{"compound": "SiSe2", "space_group": "I41/a", "method": "r²SCAN+rVV10", "volume [Å³/atom]": 27.7, "experiment": "SiSe2 (Ibam): volume = 28.25 Å³/atom (diffraction)"}